Calculated properties

ScSbO4 (Cmmm), +1.6% uniaxial strain along [010] by PET-OMat-S+D3(BJ) (machine-learned potential) -> elastic strain energy 2.526 meV/atom, longitudinal stress in uniaxial tension (+) or compression (−) 4.065 GPa
β-Ga2Se3, (001) in-plane biaxial strain of +0.8% by LDA -> elastic strain energy 0.860 meV/atom, mean in-plane stress (negative in compression) 0.694 GPa
CdSnPAs (R3m) by r2SCAN -> D(E) averaged from about 0.2 eV below to about 0.2 eV above EF 0.056 states/eV per atom
CaZrTi2O7 (C2) by r2SCAN -> wavenumber of the lowest-lying optical phonon at the Brillouin zone centre (negative if imaginary) 80.22 1/cm, ⟨ε∞⟩ 4.085, direction-averaged n(0) 2.021
Ca2AuN (R-3m) by PBEsol -> formation enthalpy -0.79 eV/atom
BeCdGeSO3 (P1) by r2SCAN -> theoretical energy gap 2.56 eV
cinnabar (HgS) (P3221) by r2SCAN+D3(BJ) -> wavenumber of the lowest-lying optical phonon at the Brillouin zone centre (negative if imaginary) 36.32 1/cm
L12 TiPt3, -1% axial strain in the [111] direction by PET-OMat-S (machine-learned potential) -> elastic strain energy 1.609 meV/atom, longitudinal stress in uniaxial tension (+) or compression (−) -3.386 GPa
Nb11Ru (Immm) by r2SCAN (remark: without LO-TO splitting) -> highest-frequency Γ mode without LO–TO splitting 238 1/cm
MgBeZn2Te4 (R3m) by HSE06 -> theoretical energy gap 2.59 eV
Y2HfTi3Ir4 (C222), +1.6% axial strain in the [100] direction by r2SCAN -> a-axis length 6.153 Å, b lattice parameter 10.71 Å, cell parameter along the c axis 6.046 Å, ρ 10.57 g/cc, average distance from each atom to its closest neighbor 2.683 Å, shortest Hf–X distance (X in the first shell) 2.618 Å
KZn2AlS4 (I-42m) by PET-MAD-S 1.6+D3(BJ) (machine-learned potential) -> formation enthalpy -1.18 eV/atom
PbTe (P63/mmc) by SevenNet-l3i5 (machine-learned potential) -> atomic volume 35.5 Å3/atom; vs observed: PbTe (Fm-3m): volume 33.61 Å³/atom (298 K, diffraction)
HfTi5C3 (P31m) by HSE06 -> formation enthalpy -0.73 eV/atom
ScInGa2N4 (Cm) by r2SCAN -> theoretical energy gap 1.82 eV
CuAu-ordered CuInS2 (P-4m2), (001) in-plane biaxial strain of -0.5% by r2SCAN (remark: without LO-TO splitting) -> highest-frequency Γ mode without LO–TO splitting 308 1/cm; vs observed: unstrained CuInS2 (I-42d): highest zone-centre phonon 328 cm⁻¹ (infrared spectroscopy)
FeIn (P6/mmm) by r2SCAN -> atomic volume 18.6 Å3/atom
Ti4AuIn3 (P4/mmm) by optB88-vdW -> formation enthalpy -0.22 eV/atom
ScTi5 (P-62m) by LAK -> formation enthalpy 0.03 eV/atom
In3AlAs4 (R3m) by HSE12s -> atomic volume 26.9 Å3/atom
YAgCuIn (Imm2) by HSE06 -> atomic volume 19.9 Å3/atom
Mn3PdC (Pm-3m) by PBEsol+DMFT (remark: not the ground state) -> largest lasting magnetic moment of any d shell in the paramagnetic regime 3.404 μ_B, largest instantaneous d-shell magnetic moment 3.591 μ_B
Ca4N2HCl (R-3m) by r2SCAN+SOC -> atomic volume 17.4 Å3/atom
ScGaZnO4 (R3m) by PET-MAD-S 1.6 (machine-learned potential) -> atomic volume 11.3 Å3/atom
NbAgCo3Ni (R3m), (0001) in-plane biaxial strain of +1.5%, no out-of-plane cell relaxation by r2SCAN -> theoretical energy gap 0.00 eV
CdHg4Zn3Se8 (R3m) by PBEsol -> atomic volume 26.2 Å3/atom
Ta2Li (P21/m), 10 GPa by PBEsol -> wavenumber of the lowest-lying optical phonon at the Brillouin zone centre (negative if imaginary) 64.31 1/cm
GaBi3Se3Te3 (Pm) by r2SCAN+rVV10 -> atomic volume 30.4 Å3/atom
AgTaO3 (C2/m), (010) in-plane biaxial strain of +1.6%, no out-of-plane cell relaxation by r2SCAN -> theoretical Eg (direct) 2.161 eV
TiPtCu (P4/nmm) by HSE06 -> D(E) averaged from about 0.2 eV below to about 0.2 eV above EF 0.262 states/eV per atom
KNa2Sb (Fm-3m), +1.6% biaxial strain in the (001) plane, other dimensions held by PET-MAD-S 1.6 (machine-learned potential) -> elastic strain energy 2.122 meV/atom, mean in-plane stress (negative in compression) 0.726 GPa
Ba2ZnIn (P4/mmm) by PBEsol -> formation enthalpy -0.27 eV/atom